| compound | space group | expt. | theory | V/N [Å³/atom] |
|---|---|---|---|---|
| Mn2AuHg | Fm-3m | - | r2SCAN meta-GGA | 17 |
| LuAuSn | F-43m | volume 23.58 Å³/atom (diffraction) | BEEF-vdW | 25 |
| Sr4Bi2O (strontium bismuth oxide) | I4mm | - | r2SCAN+rVV10 | 31 |
| sodium orthophosphate | P-43n | - | r2SCAN meta-GGA | 13 |
| bismuth(III) chloride | Cmcm | BiCl3 (Pna21): volume 27.58 Å³/atom (diffraction) | r2SCAN+D4 | 25 |
| BaSrBi intermetallic | I4/mmm | - | r2SCAN+rVV10 | 42 |
| YRh2 | Fd-3m | volume 17.56 Å³/atom (diffraction) | DFT (PBEsol) | 17 |
| Ni3ZnInS2 | R-3m | - | r2SCAN meta-GGA | 15 |
| K2BaCu3Sb3 (potassium barium copper antimonide) | R-3c | - | r2SCAN+rVV10 | 29 |
| AsIO2F4 | C2 | - | r2SCAN+D4 | 14 |
| TiMoRu2As2 (titanium molybdenum ruthenium arsenide) | R3m | - | r2SCAN meta-GGA | 17 |
| ScTaP2 | P63/mmc | - | r2SCAN meta-GGA | 17 |